Task: estimate the PBEsol result for rhombohedral V4WC4O in R-3m, #166.
Answer: C33 469.3 GPa, C44 112.4 GPa, VRH Poisson's ratio 0.305, polycrystalline longitudinal elastic wave velocity vl 7.734 km/s, isotropic aggregate VS 4.094 km/s and Debye temperature from elastic constants 650.8 K

Q: What does LDA give for hexagonal Ti3Te4 in P63/m, #176?
A: The C33 is 106.8 GPa, the C44 is 54.85 GPa, the VRH Poisson's ratio is 0.215, the polycrystalline longitudinal elastic wave velocity vl is 4.142 km/s, the isotropic aggregate VS is 2.496 km/s and the Debye temperature from elastic constants is 282.2 K.

Task: estimate the HSE06 result for hexagonal Sc2O3 in P63/mmc, #194.
Answer: C33 257.5 GPa, C44 86.26 GPa, VRH Poisson's ratio 0.315, polycrystalline longitudinal elastic wave velocity vl 8.601 km/s, isotropic aggregate VS 4.471 km/s and Debye temperature from elastic constants 647.0 K
As measured, Sc2O3 (Ia-3) has a Poisson's ratio of 0.288 (polycrystal, 99.8% dense, ultrasonic pulse-echo), a longitudinal speed of sound of 8.803 km/s (polycrystal, 99.8% dense, ultrasonic pulse-echo) and a transverse speed of sound of 4.8 km/s (at room temperature, by ultrasonic pulse-echo, on a polycrystal).

Task: estimate the HISS result for tetragonal SrMg2Cu2 in I4/mmm, #139.
Answer: C33 53.18 GPa, C44 19.87 GPa, VRH Poisson's ratio 0.379, polycrystalline longitudinal elastic wave velocity vl 3.777 km/s, isotropic aggregate VS 1.666 km/s and Debye temperature from elastic constants 196.9 K